formula & space group & case & theory & remark & result & measured \\
\hline
IrN2 & P21/c & +2.4% biaxial strain in the (010) plane & HSE & - & calculated bandgap energy 1.0 eV & - \\
Ir$_{2}$NiAu$_{2}$ & R-3m & lattice parameters set to Ir$_{2}$Cu$_{2}$Ni values & PET-OMat-S (machine-learned potential) & without LO-TO splitting & maximum zone-center phonon frequency (no LO-TO splitting) 340 cm-1 & - \\
TaW$_{5}$Li$_{4}$ & Cmmm & - & r2SCAN+D3(BJ) & - & E$_{f}$ 0.6 eV/atom & - \\
ZnN$_{6}$ & P2$_{1}$/c & [010] axis strained uniaxially by +0.75% & r2SCAN+D3(BJ)-ATM & - & calculated bandgap energy 3.9 eV & - \\
Ta$_{2}$N & P6$_{3}$/mmc & - & HSE & - & calculated bandgap energy 0.0 eV & Ta2N (hexagonal, P63/mmc): band gap = 0 eV (metallic, no gap) \\
Cs$_{2}$TaSBr$_{5}$ & I4mm & - & TASK & - & calculated bandgap energy 2.8 eV & - \\
AlIn$_{3}$P$_{3}$Sb & Pm & +2.4% uniaxial deformation along [100], cell otherwise fixed & r²SCAN & - & calculated bandgap energy 0.4 eV & - \\
cubic Li$_{3}$Sb & - & +1% (001) biaxial strain & r²SCAN & - & average volume per atom 18 Å³/atom & unstrained Li3Sb (Fm-3m): volume = 17.64 Å³/atom (diffraction) \\